Simulation summary

compound	space group	system	functional	volume [Å³ per atom]	expt.
tetragonal PrNiSi	P4/nmm	-	SevenNet-0 (machine-learned potential)	19.5	-
tetragonal distrontium silicate	I4/mmm	-	GGA-PBEsol	11.8	-
monoclinic Cs2KInBr4	P2/m	-	r²SCAN	42.2	-
tetragonal MnInSn	I4mm	-	r²SCAN	22.0	-
cubic Na3BiS4	I-43m	-	r2SCAN+D4	23.1	-
zinc-blende SiGe	F-43m	+1.5% biaxial strain in the (111) plane	SevenNet-l3i5 (machine-learned potential)	22.3	-
tetragonal MgNi2Ga	P4/mmm	-	TM	12.4	-
4H-ZnS	P63mc	+0.5% uniaxial strain along [0001]	GGA-PBEsol	19.2	unstrained ZnS (4-layer polytype, P63mc): volume = 19.81 Å³/atom (diffraction)
cubic MgPt6Pd	Fm-3m	-	HSE	15.0	-
monoclinic CaGeTe2	C2/m	-	r²SCAN	29.9	-
tetragonal PtPd	I41/amd	-	MACE-MPA-0 (machine-learned potential)	15.5	-
Zn5Se4Te	I-4m2	+1% biaxial strain in the (100) plane	HSE	24.6	-
tetragonal GaBP2	P-4m2	+1.2% biaxial strain in the (110) plane	LDA	15.4	-
trigonal InAl3Sb4	P3m1	-	rev-vdW-DF2	31.6	-
tetragonal K2Mg2PAs	P4mm	-	GGA-PBEsol	25.3	-
monoclinic YAgSn2S4	P2/m	-	LDA	21.6	-
PbSi2Ge3	Imm2	-	PET-OMAD-S (machine-learned potential)	24.1	-
trigonal GaAlSeS	P3m1	-	r2SCAN+D3(BJ)	23.2	-
VCr	Pm-3m	-	mBEEF	11.9	-
cubic dicobalt silicide	Fm-3m	-	r²SCAN	11.9	Co2Si (Pnma): volume = 10.89 Å³/atom (diffraction)
cubic SrZrRhAl	F-43m	-	r²SCAN	19.7	-
trigonal Hf2S2SeTe	P3m1	-	r2SCAN+rVV10	25.1	-
TiSi2C3	P63mc	+1% uniaxial strain along [0001]	PET-MAD-S 1.6 (machine-learned potential)	11.3	-
cubic potassium hexahydridosilicate	Fm-3m	-	mBEEF	13.9	-